- MoSn3S7Te in P3m1: TPSS density of states within about 0.4 eV of the Fermi level 0.397 states/eV per atom
- LaNiGa3 in I4mm: AM05 density of states within about 0.2 eV of the Fermi level 0.501 states/eV per atom
- TiPo in P63/mmc: r2SCAN lowest optical phonon at the zone centre (negative if imaginary) 71.33 cm⁻¹
- CH7F5N6O2S in P-1, at 2 GPa: rVV10 volume 8.8 Å³/atom; vs experiment: CH7F5N6O2S (P-1) at ambient pressure: volume 10.11 Å³/atom (293 K, diffraction)
- silicon(IV) oxide (SiO2) in P6322, uniaxial strain ∥ [0001]: -0.8%: TASK (remark: doubtful) hole mass (harmonic mean over directions) 1.646 m_e
- mercuric tungstate (HgWO4) in I41/a: r2SCAN (remark: doubtful: the cell is unstable against strain in DFT) bulk modulus 100 GPa; vs experiment: HgWO4 (C2/c): bulk modulus 72.7 GPa (powder, high-pressure X-ray diffraction to 16 GPa)
- Ti3NP in I4/mcm: r2SCAN volume 13.1 Å³/atom
- Sc2YS in R-3m: r2SCAN density 3.645 g/cm³, mean distance to the nearest neighbour 2.800 Å, lattice constant a 3.555 Å, lattice constant c 26.33 Å, mean distance from the Y site to its 6 nearest neighbours 3.517 Å
- CrRuFe2 in P4/mmm: LDA (remark: doubtful) net moment 0.33 μB/atom
- Mn2Fe3Co2 in Cm, applied [010]–[001] shear of +5.4%: r2SCAN density of states within about 0.2 eV of the Fermi level 0.560 states/eV per atom, spin polarisation near the Fermi level -49.40 %, largest spin moment on one atom 3.513 μB
- carbonyl sulphide (COS) in R3m, at a pressure of 0.5 GPa: HSEsol computed band gap 5.99 eV
- HfSnS2Se2 in P2/m: r2SCAN+D3(BJ) density 5.864 g/cm³, mean distance to the nearest neighbour 2.599 Å, lattice constant a 6.097 Å, lattice constant b 3.698 Å, lattice constant c 6.531 Å, β of the conventional cell 93.03 °
- CuSiP2 in I-42d: HSE06 (remark: doubtful: it includes the strain energy of another functional's geometry) energy of formation -0.09 eV/atom
- SnCd3S4 in Pm: HSE06 onset of strong absorption (10 per μm) 2.815 eV, reflectance at 589 nm 21.58 %, refractive index at 589 nm 2.735, extinction coefficient at 589 nm 0.009, refractive index at 193 nm 2.254, extinction coefficient at 193 nm 1.578
- ZrW2Se8 in P-3m1: GFN1-xTB (tight binding) shear modulus (Hill average) 17.27 GPa, Young's modulus (Hill average) 43.97 GPa, elastic constant C11 81.59 GPa, elastic constant C12 42.04 GPa, elastic constant C13 20.25 GPa
- Au6CdPb in Pmm2: r2SCAN lowest optical phonon at the zone centre (negative if imaginary) 10.09 cm⁻¹